According to r²SCAN, CoLaGe2(131) surface (No. 63) (remark: on (131), with the saddle 0.33 eV below the gas) has a barrier to splitting gaseous H2O in r2SCAN of 0.00 eV.
According to r²SCAN, Zn4Pd (No. 87) has a density of 8.80 g/cm³, an energy above competing phases of 18 meV/atom, a cohesive energy of 2.30 eV/atom and a states at Fermi level of 0.20 per eV per atom.
According to r2SCAN+U, Mn4Li23NaCl32 (No. 12) has a density of 2.31 g/cm³ and an energy above competing phases of 5 meV/atom.
At the r²SCAN level, Mn3Co2O8 (No. 31) shows a volume of 9.9 Å³/atom. Measurements on Mn3Co2O8 (Pmn21) find a volume of 10.16 Å³/atom (diffraction).
According to r²SCAN, the (010) surface of Y3Ni (Pnma) (remark: on (010), with the saddle 0.95 eV below the gas) has a barrier to splitting gaseous H2O in r2SCAN of 0.00 eV.
According to r²SCAN, CuNiTi (No. 129) has a magnetic moment of 0.00 μB/atom.
At the r2SCAN+U level, MoCu7Y24O48 (No. 1) shows a bulk modulus of 150 GPa.
According to r²SCAN, Hf3CuO (Cmcm) has a shear modulus of 83 GPa and a Young's modulus of 214 GPa.
At the the study of doping limits (r2SCAN, against HSE06's band edges) level, Li2Ge2O5 (No. 37) shows a p-type doping limit above the valence-band top of 2.11 eV.
According to a hydrogen-like model (on r2SCAN's band mass), a Li interstitial in ZnBeGe2As4 (No. 121) (remark: a hydrogen-like estimate) has a defect's donor level, below the conduction-band bottom of 0.01 eV and a defect's deepest level, from the nearer band edge of 0.01 eV.
According to HSE06, Ir2MgP2 (No. 154) has a calculated least direct gap of 0.57 eV and a calculated band gap with spin-orbit coupling of 0.15 eV.
At the r2SCAN+rVV10 level, Nb2Si (No. 140) shows an elongation of the equilibrium shape of 1, a flatness of the equilibrium shape of 1.1, a share of the equilibrium shape on its main form of face of 39 %, a mean surface energy of the equilibrium shape of 2.828 J/m², a formation energy of a 5 nm particle of -0.291 eV per atom and a sphericity of the equilibrium shape of 0.98.